ordered Rb₀.₅K₁.₅NaAs (P3m1) by r²SCAN → r2SCAN gap without the coupling 0.63 eV
Cs₃AcAs₂O₈ (P3̄m1) by r²SCAN → r2SCAN gap without the coupling 4.62 eV
LiRbF₃ (P2₁/c) by r²SCAN → r2SCAN gap without the coupling 1.67 eV
MgF2 (Imma) by r²SCAN → r2SCAN gap without the coupling 7.33 eV; vs measured: MgF2 (P42/mnm): band gap = 12.4 eV (reflectance)
C₁₇H₁₃F₄NOS (P1̄) by r²SCAN → r2SCAN gap without the coupling 3.06 eV
K₂TeI₄Cl₂ (C2/m) by r²SCAN → r2SCAN gap without the coupling 1.69 eV
YWB4 (Pbam) by r²SCAN → r2SCAN gap without the coupling 0.29 eV
Zn₂Sr₂Sb₂O (P6₃/mmc) by r²SCAN → r2SCAN gap without the coupling 0.92 eV